Simulation summary

Within DFT (r2SCAN), A15 W (-0.5% [110] uniaxial strain) (remark: without LO-TO splitting) is found to have a top zone-centre optical mode of 251 1/cm.
Within DFT (LDA), ordered Si0.5Ge0.125Sn0.375 (Cmm2) (remark: without LO-TO splitting) is found to have a top zone-centre optical mode of 437 1/cm.
Within DFT (PBEsol), the thallium scandium fluoride TlScF6 (R-3) (remark: without LO-TO splitting) is found to have a top zone-centre optical mode of 582 1/cm.
Within DFT (r2SCAN), Al3In2As2Sb3 (R3m) ((0001)-plane biaxial strain: -4.5%, cell clamped out of plane) (remark: without LO-TO splitting) is found to have a top zone-centre optical mode of 393 1/cm.
Within DFT (PBEsol), ordered Sn0.2Ge0.8 (Imma) ((100) plane strained biaxially by +1.2%) (remark: without LO-TO splitting) is found to have a top zone-centre optical mode of 263 1/cm.
Within HSE12s, Cu2ZnSnS4 (I-4) (+1% uniaxial strain along [001]) (remark: without LO-TO splitting) is found to have a top zone-centre optical mode of 360 1/cm. Experimentally, unstrained Cu2ZnSnS4 (I-4) has a highest zone-centre phonon of 352 cm⁻¹ (single crystal, polarised Raman scattering).
Sc2HfAg (P4/mmm) was studied in PET-OMat-S (machine-learned potential) (remark: without LO-TO splitting), where its top zone-centre optical mode equals 176 1/cm.
Within PET-MAD-S 1.6+D3(BJ) (machine-learned potential), chalcopyrite SnCdSb2 ((100) plane strained biaxially by +2.4%) (remark: without LO-TO splitting) is found to have a top zone-centre optical mode of 182 1/cm.
Within DFT (r2SCAN), L12 Pt3Sn (Pm-3m) (+2% biaxial strain in the (001) plane) (remark: without LO-TO splitting) is found to have a top zone-centre optical mode of 170 1/cm.
Within DFT (PBEsol), Al3Mg3Sb3SO2 (Cm) (remark: doubtful: the cell's symmetry or starting geometry may have kept it from a lower structure; without LO-TO splitting) is found to have a top zone-centre optical mode of 602 1/cm.
Within DFT (r2SCAN), Ge5C3 (Cm) ((001)-plane biaxial strain: +2%, cell clamped out of plane) (remark: without LO-TO splitting) is found to have a top zone-centre optical mode of 830 1/cm.
the rubidium potassium iodide RbK2I3 (P-3m1) was studied in DFT (r2SCAN) (remark: without LO-TO splitting), where its top zone-centre optical mode equals 128 1/cm.
Within DFT (LDA), the tin bismuth telluride SnBiTe3 (R-3) (remark: without LO-TO splitting) is found to have a top zone-centre optical mode of 211 1/cm.
PdSn2 intermetallic (Fm-3m) (+1.5% [001] uniaxial strain) was studied in DFT (PBEsol) (remark: without LO-TO splitting), where its top zone-centre optical mode equals 143 1/cm.
ordered CdS0.75Se0.25 (I4/mmm) (+1% [100] uniaxial strain) was studied in DFT (r2SCAN) (remark: without LO-TO splitting), where its top zone-centre optical mode equals 253 1/cm.
SnTiSiGeO7 (P1) was studied in DFT (PBEsol) (remark: without LO-TO splitting), where its top zone-centre optical mode equals 907 1/cm.
TiIr2Ga (Fm-3m) was studied in DFT (r2SCAN) (remark: without LO-TO splitting), where its top zone-centre optical mode equals 237 1/cm.
Within PBE0, M-YTaO4 (C2/c) (+1% uniaxial strain along [100]) (remark: without LO-TO splitting) is found to have a top zone-centre optical mode of 828 1/cm. As measured, unstrained YTaO4 (C2/c) has a highest zone-centre phonon of 825 cm⁻¹ (powder, Raman at room temperature).
Within SevenNet-0 (machine-learned potential), the titanium palladium germanide TiPdGe (P-62m) ((0001) plane strained biaxially by +1.2%) (remark: without LO-TO splitting) is found to have a top zone-centre optical mode of 228 1/cm.
Within DFT (r2SCAN), the rubidium mercury gold sulfide RbHgAuS2 (Cmme) (remark: without LO-TO splitting) is found to have a top zone-centre optical mode of 333 1/cm.
Within PET-OMat-S (machine-learned potential), Ba2YS3 (P-3m1) (remark: without LO-TO splitting) is found to have a top zone-centre optical mode of 244 1/cm.
RuPbTeO6 (P312) ((0001) plane strained biaxially by -1%) was studied in DFT (PBEsol) (remark: without LO-TO splitting), where its top zone-centre optical mode equals 637 1/cm.
Within AM05, the strontium ruthenium mercury hydride SrRuHgH6 (R3m) (remark: without LO-TO splitting) is found to have a top zone-centre optical mode of 1863 1/cm.
BaMgOS (P63mc) (on the lattice of BaCdOS) was studied in DFT (r2SCAN) (remark: without LO-TO splitting), where its top zone-centre optical mode equals 626 1/cm.